DFT results

SevenNet-0 (machine-learned potential) predicts that GaScAu2Se4 (P-3m1, No. 164) has a K0 of 53 GPa.
GGA-PBEsol predicts that ordered Ge0.3Si0.7 (R3m, No. 160) ((010) plane strained biaxially by +0.8%) (remark: doubtful: the gap is so narrow that the bands may be inverted) has an orientationally averaged effective hole mass (harmonic average) of 0.152 m0.
SevenNet-0 (machine-learned potential) predicts that Hf8C3N3 (Cm, No. 8) (ordering with Cm symmetry, 50% of pairs unlike) has a relative energy taking the C2/m atomic ordering with 33% unlike-species pairs as zero of -8.747 meV atom⁻¹.
GGA-PBEsol predicts that PtS (P4_2/mmc, No. 131) (remark: without LO-TO splitting) has an ω_max(Γ) of 476 cm⁻¹.
PET-OMat-S (machine-learned potential) predicts that MnCoBi (Pnma) (remark: without LO-TO splitting) has an ω_max(Γ) of 212 cm⁻¹.
PBE+D3(BJ) gives ZnSiN2 (P-6m2, No. 187) a length of lattice vector a of 3.140 Å, a length of lattice vector c of 5.411 Å, a crystallographic density Dx of 4.367 g/cc and an average nearest-neighbour interatomic distance of 1.813 Å.
RPBE gives ZnSe (Fm-3m, No. 225) an average volume per atom of 19.9 A^3/atom. Experiment gives ZnSe (F-43m) a volume of 22.76 Å³/atom (diffraction).
GGA-PBE gives fluorite-type CoSi2 (Fm-3m, No. 225) ((111) plane strained biaxially by -0.75%) an average volume per atom of 12.8 A^3/atom. When unstrained CoSi2 (Fm-3m) is measured, the volume is 12.87 Å³/atom (diffraction).
GLLB-SC gives ZnBeS2 (P3m1, No. 156) a conduction-band effective mass of 0.47 m0.
LDA gives InBa2SbSe5 (Cmc2_1, No. 36) a longest Ba–neighbour distance in the first coordination sphere of 3.562 Å.
LDA (VWN) gives a sheet of PtSeTe (+0.5% biaxial strain in its plane) a DOS near EF (about ±0.2 eV) of 0.308 states/eV per atom.
GGA-PBEsol predicts that PbZrBa2O6 (I4/m, No. 87) has an average volume per atom of 15.0 A^3/atom.